First-principles data

SnSi5 (I-4m2)
functional: PET-OMat-S (machine-learned potential)
elastic constant C44: 56.64 GPa

Pb2CGe (P3m1)
functional: PET-OMAD-S (machine-learned potential)
elastic constant C44: 19.28 GPa

ordered Sc0.6In0.4N (R-3m)
functional: PET-OMAD-S (machine-learned potential)
elastic constant C44: 89.72 GPa
Poisson's ratio (Hill average): 0.257
longitudinal speed of sound in a polycrystal: 7.397 km/s
transverse speed of sound in a polycrystal: 4.233 km/s
elastic Debye temperature: 616.7 K

Sc3AlO6 (R3)
functional: SevenNet-0 (machine-learned potential)
elastic constant C44: 88.89 GPa
Poisson's ratio (Hill average): 0.298
longitudinal speed of sound in a polycrystal: 8.723 km/s
transverse speed of sound in a polycrystal: 4.679 km/s
elastic Debye temperature: 697.9 K

AlB5P6 (P-6m2)
functional: PET-OMAD-S+D3(BJ) (machine-learned potential)
elastic constant C44: 11.82 GPa
Poisson's ratio (Hill average): 0.255

YIr (Pm-3m), at the lattice parameters of LuIr
functional: r2SCAN
elastic constant C44: 74.93 GPa

PdCoOS (R3m)
functional: SevenNet-l3i5 (machine-learned potential)
elastic constant C44: 15.12 GPa
Poisson's ratio (Hill average): 0.392
longitudinal speed of sound in a polycrystal: 5.269 km/s
transverse speed of sound in a polycrystal: 2.223 km/s
elastic Debye temperature: 316.3 K

NiSi2 (nickel disilicide) (Fm-3m)
functional: PBEsol
elastic constant C44: 74.74 GPa

PbLaFe2O6 (R32)
functional: PET-OMat-S (machine-learned potential)
elastic constant C44: 57.61 GPa
Poisson's ratio (Hill average): 0.298
longitudinal speed of sound in a polycrystal: 5.470 km/s
transverse speed of sound in a polycrystal: 2.933 km/s
elastic Debye temperature: 421.1 K

LiSrP (P-62m)
functional: PET-OMat-S (machine-learned potential)
elastic constant C44: 37.80 GPa

Mn2NiCd (P4/mmm)
functional: PET-OMat-S (machine-learned potential)
elastic constant C44: 71.14 GPa
Poisson's ratio (Hill average): 0.303
longitudinal speed of sound in a polycrystal: 4.415 km/s
transverse speed of sound in a polycrystal: 2.345 km/s
elastic Debye temperature: 317.4 K

LaNaOS (P4/nmm)
functional: MACE-MPA-0 (machine-learned potential)
elastic constant C44: 22.17 GPa

Zr2VCN2 (P3m1)
functional: PET-OMAD-S (machine-learned potential)
elastic constant C44: 182.2 GPa
Poisson's ratio (Hill average): 0.252
longitudinal speed of sound in a polycrystal: 8.006 km/s
transverse speed of sound in a polycrystal: 4.608 km/s
elastic Debye temperature: 688.0 K

KLaCo2O6 (P4/mmm)
functional: MACE-MPA-0 (machine-learned potential)
elastic constant C44: 82.68 GPa
Poisson's ratio (Hill average): 0.332
longitudinal speed of sound in a polycrystal: 5.968 km/s
transverse speed of sound in a polycrystal: 2.991 km/s
elastic Debye temperature: 441.9 K

CdZnSn2O6 (R3)
functional: SevenNet-0 (machine-learned potential)
elastic constant C44: 19.77 GPa
Poisson's ratio (Hill average): 0.382
longitudinal speed of sound in a polycrystal: 5.160 km/s
transverse speed of sound in a polycrystal: 2.259 km/s
elastic Debye temperature: 325.2 K

ordered In0.5Ga0.5As (P3m1)
functional: SevenNet-l3i5 (machine-learned potential)
elastic constant C44: 22.64 GPa
Poisson's ratio (Hill average): 0.289
Vickers hardness (empirical estimate): 3.710 GPa
longitudinal speed of sound in a polycrystal: 3.994 km/s
transverse speed of sound in a polycrystal: 2.178 km/s
elastic Debye temperature: 241.7 K

ZnNiSb2 (P-3m1)
functional: PET-OMat-S (machine-learned potential)
elastic constant C44: 28.87 GPa
Poisson's ratio (Hill average): 0.324
longitudinal speed of sound in a polycrystal: 3.825 km/s
transverse speed of sound in a polycrystal: 1.952 km/s
elastic Debye temperature: 239.0 K

AuCuSn2 (R3)
functional: PET-OMAD-S (machine-learned potential)
elastic constant C44: 30.65 GPa
Poisson's ratio (Hill average): 0.363
longitudinal speed of sound in a polycrystal: 3.435 km/s
transverse speed of sound in a polycrystal: 1.591 km/s
elastic Debye temperature: 195.1 K

Ag2TaNbO6 (P4/m)
functional: MACE-MPA-0 (machine-learned potential)
elastic constant C44: 56.11 GPa
Poisson's ratio (Hill average): 0.288
longitudinal speed of sound in a polycrystal: 5.875 km/s
transverse speed of sound in a polycrystal: 3.205 km/s
elastic Debye temperature: 456.4 K

cubic zirconium monocarbide
functional: PBE
elastic constant C44: 152.5 GPa
Poisson's ratio (Hill average): 0.209
longitudinal speed of sound in a polycrystal: 8.222 km/s
transverse speed of sound in a polycrystal: 4.985 km/s
elastic Debye temperature: 694.5 K
measured: C44 160 GPa (roughly, at room temperature, from phonon dispersion curves), Poisson's ratio 0.196, longitudinal speed of sound 8.24 km/s (298 K), Debye temperature 587 K (diffraction)

Rb3K3Ag2O2 (P-4m2)
functional: SevenNet-0 (machine-learned potential)
elastic constant C44: 9.56 GPa

SrCd2F6 (P-3m1), at the lattice parameters of SrCa2F6
functional: SevenNet-l3i5 (machine-learned potential)
elastic constant C44: 35.63 GPa
Poisson's ratio (Hill average): 0.357
longitudinal speed of sound in a polycrystal: 4.690 km/s
transverse speed of sound in a polycrystal: 2.211 km/s
elastic Debye temperature: 301.0 K

ordered Sn0.2Ge0.4Si0.4 (R3m)
functional: PET-OMat-S (machine-learned potential)
elastic constant C44: 36.49 GPa
Poisson's ratio (Hill average): 0.225
Vickers hardness (empirical estimate): 6.076 GPa
longitudinal speed of sound in a polycrystal: 5.134 km/s
transverse speed of sound in a polycrystal: 3.059 km/s
elastic Debye temperature: 346.1 K

TiCoAl2 (P4/mmm)
functional: EAM (force field)
elastic constant C44: 57.02 GPa
Poisson's ratio (Hill average): 0.330